DFT results

We ran DFT-r2SCAN on AsBSi2 (P-42c) and found that its E_f is -0.09 eV per atom.

When chalcopyrite CuGaSe2 (I-42d) is calculated with DFT-r2SCAN, the E_f is -0.57 eV per atom. In experiments on it, the formation enthalpy is -316.6 kJ/mol, or -0.8203 eV/atom.

When Y2MnCo8Cu (P-6m2) is calculated with DFT-r2SCAN, the D_calc is 7.53 g/cm³, the energy relative to the most stable decomposition products is 61 meV per atom, the crystal binding energy relative to isolated atoms is 4.51 eV per atom and the density of states at the Fermi level is 0.73 per eV per atom.

When chalcopyrite magnesium silicon nitride (I-42d) is calculated with r2SCAN+rVV10, the elastic shear modulus is 106 GPa and the modulus of elasticity is 267 GPa. Experiment gives MgSiN2 (Pna21) a shear modulus of 113 GPa (powder) and a Young's modulus of 281 GPa (powder).

When O6PbY2Zr (R3) is calculated with DFT-HSE06, the calculated electronic band gap is 4.42 eV.

We ran r2SCAN+U on Gd2Ni2O5 (P4/mmm) and found that its D_calc is 8.18 g/cm³ and its energy relative to the most stable decomposition products is 276 meV per atom.

We ran DFT-r2SCAN on As4CuFe3Mg (P-43m) and found that its magnetization M is 0.00 μ_B/atom.

We ran DFT-r2SCAN on Li2CdGe (F-43m) (element: Li) and found that its average Li 1s screening shift is 0.40 eV.

When Fe10Ni7O24Ti (C2/m) is calculated with DFT-r2SCAN, the mean atomic volume is 10.1 Å3/atom.

When the (11-20) surface of CaAc2AgAs3 (R3m) is calculated with r2SCAN+rVV10, the surface energy per unit area is 1.09 J m-2.

We ran r2SCAN+rVV10 on Ag2CuPO4 (C2/c) (remark: the magnetic order is undecided) and found that its maximum local magnetic moment is 0.66 Bohr magnetons, its magnetization is 0.11 T, its magnitude of the spin polarization at the Fermi level is 63 % and its E(lowest non-FM order) − E(FM) is 0.0 meV per magnetic atom.

We ran r2SCAN+U on K2LaO9OsTi2 (P-3m1) and found that its mean atomic volume is 12.0 Å3/atom.